formula, symmetry, system, functional, volume [Å³ per atom], observed
WZrS4, I-4, -, MACE-MPA-0 (machine-learned potential), 26.6, -
HfZrIr6B, P4mm, -, GGA-PBE, 14.9, -
ordered Cd0.5Zn0.5O, P3m1, -, MACE-MPA-0 (machine-learned potential), 14.6, -
Ga3P2As, Imm2, -, GGA-PBE, 21.7, -
hcp rhenium, -, under 10 GPa, LDA, 14.0, Re (P63/mmc) at ambient pressure: volume = 14.71 Å³/atom (diffraction)
GeSi4C5, I-4m2, +1.2% uniaxial strain along [110], PET-OMat-S+D3(BJ) (machine-learned potential), 10.6, -
cubic cesium iodide, -, -, GGA-PBEsol, 45.6, volume = 47.62 Å³/atom (diffraction)
RuNi2Si6, P-3m1, +0.8% biaxial strain in the (0001) plane, GGA-PBEsol, 13.7, -